DFT results

formula	space group	case	observed	functional	remark	result
(100)-oriented Nb1 O4 V1 surface	Imm2	4.0 Å thick film	-	r2SCAN+rVV10	-	net magnetization 0.33 μ_B/atom
Mo1 Ta1 Te4	P-6m2	neutral Ta vacancy (V_{Ta}), 24 atoms per supercell	-	rev-vdW-DF2	-	mean outward displacement of first-shell atoms from the defect site 0.020 Å; largest atomic shift in the host crystal 0.124 Å
C3 Ge1 Si3 Sn1	P3m1	-	-	optB88-vdW	doubtful: it includes the strain energy of another functional's geometry	heat of formation 0.46 eV atom⁻¹
C1 Ge1 Sn2	P-4m2	neutral Sn antisite on the Ge site (Sn_{Ge}), 32-site supercell, all Δμ = 0 relative to the elemental phases	-	PET-MAD-S 1.6 (machine-learned potential)	-	ΔEf 0.70 eV
Ga5 In1 N6	P3m1	-	-	PBE0	-	calculated widest gap in the density of states around EF 2.740 eV; calculated occupied-unoccupied gap 2.740 eV
(100)-oriented Mo1 Si2 Ti1 surface	Imm2	9.2 Å thick film	-	DFT-PBEsol	-	surface energy per unit area 2.25 J m-2
Pt2GeSi	Pmma	(100) surface, 9.9 Å film	-	DFT-PBEsol	-	workfunction 4.82 eV
SbVC2	R3m	sheet, 1 layer	-	PBE+D3(BJ)	doubtful	E_vac − E_VBM 5.87 eV
Ge4 S1 Se1 Te2	Pm	-	-	DFT-r2SCAN	doubtful: the gap is so narrow that the bands may be inverted	mh* (harmonic average over directions) 0.197 m0
CuSc	Cmcm	-	CuSc (CsCl type, Pm-3m): band gap = 0 eV (a metal, no gap)	LDA (VWN)	-	calculated band gap Eg 0.00 eV
(100)-oriented Cu2Sb-type Fe2As surface	-	5.5 Å thick film	-	r2SCAN+rVV10	doubtful: it includes the strain energy of another functional's geometry	surface energy per unit area 1.41 J m-2
Nb2W2Mo	C2/m	(100) surface, 19.7 Å film	-	DFT-PBE	-	calculated band gap Eg 0.00 eV
(0001)-oriented F3 Lu1 surface	P-3c1	3.4 Å thick film	-	optB88-vdW	-	E_vac − E_VBM 8.88 eV
Cu4OSe	P-43m	(110) surface, 13.2 Å film	-	DFT-PBEsol	-	E_vac − E_VBM 5.13 eV
ordered Sc0.75In0.25N	Pm-3m	neutral In antisite on the Sc site (In_{Sc}), 32-site supercell, all Δμ = 0 relative to the elemental phases	-	DFT-r2SCAN	-	ΔEf 4.57 eV
In6P5As	Cm	(010) surface, 18.8 Å film	-	DFT-PBEsol	-	⟨dNN⟩ 2.537 Å; film thickness t from the outermost nuclear positions 17.22 Å; smallest interatomic separation 2.507 Å
HfTiO4	I-4m2	Nb substituting for Ti, under -1.6% of biaxial strain in the (001) plane, 1 in 5	-	DFT-PBEsol	doubtful	cell spin magnetic moment 0.123 μB; largest local magnetic moment (spin contribution) 0.026 μB
ordered Sn0.125Ge0.875	P3m1	-	-	DFT-PBEsol	-	unit-cell parameter a 4.093 Å; cell length c 13.41 Å
trigonal Se	P3221	neutral interstitial Cu (Cu_{i}), 27-site supercell, all Δμ = 0 relative to the elemental phases	-	PBE+D3(BJ)	-	ΔEf 1.37 eV
TiCoCuAl	P4mm	(110) surface, 5.9 Å film	-	RPBE	-	surface energy per unit area 1.66 J m-2
ordered Ge1.5Si1.5N4	P-6	Al on the Ge site (Al_{Ge}), 1 out of 6	-	revPBE	doubtful: it includes the strain energy of another functional's geometry	substitutional energy -1.77 eV
Ca1 F6 Sr2	P-3m1	-	-	PET-MAD-S 1.6+D3(BJ) (machine-learned potential)	-	heat of formation -4.30 eV atom⁻¹
In3 N1 P2	Pm	O on the N site (O_{N}) (site 2 of 2), 1 out of 4	-	DFT-r2SCAN	-	substitutional energy -2.36 eV
alpha-GeTe	R3m	-	band gap = 0.6 eV (distorted rock salt)	WC	-	calculated band gap Eg 0.53 eV
ε-GaTe	-	two-dimensional crystal, 2-layer stack	GaTe (C2/m): ionisation energy = 4.95 eV	r2SCAN+D3(BJ)	-	E_vac − E_VBM 5.10 eV
(100)-oriented Ni1 Si2 Ti1 surface	Pmn21	7.6 Å thick film	-	MACE-MPA-0 (machine-learned potential)	-	surface energy per unit area 1.61 J m-2
Si2CSn	Pmn21	-	-	MACE-MPA-0 (machine-learned potential)	-	modulus of rigidity (Hill average) 38.42 GPa; polycrystalline Young's modulus (Hill) 101.1 GPa; ω_max(Γ) of the simulation cell 613.5 cm^-1
ordered Zr0.5Ti0.5N	P4/mmm	neutral N vacancy (V_{N}) (next to 4 Ti and 2 Zr), 32 atoms per supercell	-	DFT-r2SCAN	-	DOS within ~0.4 eV of EF 0.413 states/eV per atom
Mg2 N4 Si1 Sn1	C2	Al on the Si site (Al_{Si}), 1 out of 4	-	DFT-PBE	doubtful: it includes the strain energy of another functional's geometry	substitutional energy 1.91 eV
(100)-oriented Co2 Ni1 Si6 surface	Immm	7.5 Å thick film	-	DFT-PBE	doubtful: it includes the strain energy of another functional's geometry	surface energy per unit area 1.54 J m-2
Bi2 Ge1 Sb2 Te7	P3m1	-	-	rVV10	-	unit-cell parameter a 4.418 Å; cell length c 24.09 Å
ErTlSeTe	R3m	-	-	MACE-MPA-0 (machine-learned potential)	-	lowest optical phonon frequency at Γ (imaginary shown as negative) 37.34 cm^-1